Simulation summary

CaFe4Sb12 skutterudite by BEEF-vdW → spin moment of Fe 0.69 μB
K2FeGe3Se8 (space group P21) by HSE06+D3 (remark: D3 may have made this false) → spin moment of Fe 3.46 μB
PbFeO(BO3) (space group Pnma, no. 62) by revPBE+D3 (remark: D3 may have made this false) → spin moment of Fe 3.49 μB
tetragonal iron hemiboride by B3LYP → spin moment of Fe 2.66 μB; vs measured: ordered moment 1.9 μB (tetragonal CuAl2-type, for Fe)
Fe7C3 (space group Pnma) by r2SCAN+D3 → spin moment of Fe 2.43 μB
orthoferrosilite (iron(II) metasilicate) by r2SCAN0 → spin moment of Fe 3.51 μB
FePS3 (iron thiophosphate) (space group C2/m, no. 12) by rVV10 → spin moment of Fe 3.24 μB; vs measured: ordered moment 4.52 μB (monoclinic layered, single crystal, for Fe, 2 K, single-crystal neutron diffraction)
CuAl2-type iron digermanide by AM05 → spin moment of Fe 1.33 μB; vs measured: ordered moment 1.2 μB (for Fe)